| Formula | Symmetry | System | Functional | Remark | Result | expt. |
|---|---|---|---|---|---|---|
| YInGa$_2$O$_6$ | R3 | - | LAK | - | computed band gap E$_g$ 3.45 eV | - |
| Ta$_3$W$_2$C$_5$ | C2/m | - | r²SCAN | - | volume per atom 10.9 Å^3/atom | - |
| K$_3$SbTe$_4$ | I$\bar{4}$3m | - | SCAN | - | harmonic mean of the directional hole effective masses 0.887 m₀ | - |
| InFeO3 | P63/mmc | -2% biaxial strain in the (0001) plane | GGA-PBEsol | - | out-of-plane strain ε$_⊥$ for the (0001) orientation 1.813 % | - |
| Sr$_4$N$_2$O | I4/mmm | - | MACE-MPA-0 (machine-learned potential) | - | lowest zone-center optical phonon frequency (negative if imaginary) -80.08 1/cm | - |
| TaW$_2$ | Fmmm | -0.75% axial strain in the [010] direction | EAM (force field) | - | volume per atom 16.4 Å^3/atom | - |
| Ge2O3 | Cmcm | - | LDA | - | heat of formation -1.59 eV per atom | - |
| In$_5$GaPAs$_5$ | P3m1 | under biaxial strain of +0.75% in the (0001) plane | GGA-PBEsol | - | out-of-plane strain ε$_⊥$ for the (0001) orientation -0.441 % | - |
| Sr$_2$AlVO$_6$ | Fm$\bar{3}$m | - | CHGNet 0.3.0 (machine-learned potential) | - | bulk modulus 156 GPa | - |
| Rb$_2$TeCl$_3$Br$_3$ | R3m | - | MACE-MPA-0 (machine-learned potential) | - | volume per atom 36.2 Å^3/atom | - |
| HfTa$_2$Nb$_2$C$_5$ | R$\bar{3}$m | - | GGA-PBEsol | - | average DOS within approximately ±0.2 eV of the Fermi level 0.276 states/eV per atom | - |
| SbSe$_3$ | P4/mmm | - | GGA-PBEsol | - | a 2.888 Å; unit-cell edge length c 11.31 Å; density 6.316 g/cc; average nearest-neighbour interatomic distance 2.811 Å; min. Se–1NN distance 2.794 Å; distance from selenium to the furthest atom in its first coordination sphere 2.888 Å | - |
| ZrWS$_4$ | P$\bar{6}$m2 | - | r2SCAN+rVV10 | doubtful: it includes the strain energy of another functional's geometry | heat of formation -1.20 eV per atom | - |
| PbGeTi$_2$O$_6$ | P4/mmm | at 10 GPa | GGA-PBEsol | doubtful | effective mass of electrons 0.61 m₀ | - |
| CuGaO2 | P63/mmc | on the lattice of CuAlO2 | PW91 | - | computed E$_g$^dir 1.946 eV | unstrained CuGaO2 (Pna21): band gap = 1.47 eV (powder, diffuse reflectance absorption edge) |
| Zr$_4$Ni$_2$In$_5$ | P2/m | - | GGA-PBE | - | volume per atom 20.6 Å^3/atom | - |